Simulation summary

When MgTiTe2 in P-3m1 is calculated with GGA-PBEsol, the computed band gap is 0.0 eV.

We ran r2SCAN+U on TlFeF4 in P4/mmm and found that its computed band gap is 3.5 eV.

We ran r2SCAN+rVV10 on lithium tetrahydridoborate in F-43m and found that its computed band gap is 6.7 eV.

We ran HSE on AlHTe in Pmn21 and found that its computed band gap is 3.3 eV.

We ran r²SCAN on A15 Mo3Re and found that its computed band gap is 0.0 eV. In experiments on it, the band gap is 0 eV (A15, a metal, no gap).

We ran GGA-PBE on KNa2Sb in Fm-3m and found that its computed band gap is 0.7 eV. In experiments on it, the band gap is 1.0 eV.

When massicot (plumbous oxide) is calculated with r2SCAN+rVV10, the computed band gap is 2.4 eV. In experiments on it, the band gap is 2.7 eV (at an unstated temperature).

When wolframite-type gallium orthotantalate is calculated with an optimally tuned hybrid with spin-orbit coupling, the computed band gap is 5.7 eV. As measured, it has a band gap of 4.61 eV (powder, diffuse reflectance).

When β-copper tetraiodomercurate is calculated with an optimally tuned hybrid with spin-orbit coupling, the computed band gap is 1.9 eV. Experimentally, Cu2HgI4 (I-42m) has a band gap of 1.96 eV (film, optical measurement).

When TbLu3C2F2 in R3m is calculated with r²SCAN (remark: 4f levels left out), the computed band gap is 0.0 eV.

When KHgO in I4/mmm is calculated with HSE, the computed band gap is 2.2 eV.

When Ba2ZnF6 in I4/mmm is calculated with HSE, the computed band gap is 7.3 eV.